Simulation summary

GW (G0W0@r2SCAN) gives InGa2P2As (space group I-4m2) (pressure: 1.5 GPa) a theoretical E_g of 1.79 eV.
r2SCAN+SOC predicts that ZnZr3 (space group Pmm2) has a mean Fermi velocity ⟨v_F⟩ of 2.254 10⁵ m/s.
r2SCANh predicts that Sr2GeO4 (space group P21/m) (at 2 GPa) has a theoretical minimum direct band gap of 5.386 eV.
MACE-MPA-0 (machine-learned potential) gives MgHg3RhNi (space group C2/m) a lowest ω_opt(Γ) (< 0 if imaginary) of 25.93 cm⁻¹.
r²SCAN predicts that Ga5AlN6 (space group P3m1) has a cell volume per atom of 11.2 Å3/atom.
SevenNet-l3i5 (machine-learned potential) gives KGaSnSeS3 (space group P1) a lowest ω_opt(Γ) (< 0 if imaginary) of 51.75 cm⁻¹.
GGA-PBEsol gives Ge4S2SeTe (space group Cm) a VRH shear modulus G of 24.78 GPa, an E_VRH of 62.85 GPa, a Hill-averaged Poisson ratio of 0.268, an isotropic aggregate V_P of 3.836 km/s and a polycrystalline transverse sound velocity of 2.159 km/s.
rVV10 predicts that MoPtTe4 (space group P-3m1) has a lowest ω_opt(Γ) (< 0 if imaginary) of 28.44 cm⁻¹.
HSE gives PtPdPb4 (space group P4/mmm) a bulk elastic modulus of 73 GPa.
EAM (force field) gives TiCu2 (space group Fd-3m) a VRH shear modulus G of 55.15 GPa, an E_VRH of 144.5 GPa, an energy relative to the P6/mmm phase of -1.42 meV per atom, a Hill-averaged Poisson ratio of 0.310, an isotropic aggregate V_P of 5.285 km/s and a polycrystalline transverse sound velocity of 2.775 km/s.
EAM (force field) predicts that TaMo2 (space group Cmcm) has a VRH shear modulus G of 100.5 GPa, an E_VRH of 264.1 GPa, a Hill-averaged Poisson ratio of 0.314, an isotropic aggregate V_P of 5.414 km/s, a polycrystalline transverse sound velocity of 2.819 km/s and a Debye temperature from elastic constants of 370.2 K.
LDA gives V4C2SSe (space group P-6m2) a cell volume per atom of 11.2 Å3/atom.
LDA gives SiSe2 (space group P63mc) a cell volume per atom of 20.8 Å3/atom. Experimentally, SiSe2 (Ibam) has a volume of 28.25 Å³/atom (diffraction).
MACE-MPA-0 (machine-learned potential) predicts that Ti2MoAu (space group Fm-3m) has a bulk elastic modulus of 191 GPa.
GGA-PBEsol gives TaCo5 (space group Cmmm) a cell volume per atom of 11.3 Å3/atom.
r2SCAN+rVV10 gives SbNS2F6 (space group C2/m) (at 2 GPa) a cell volume per atom of 14.7 Å3/atom.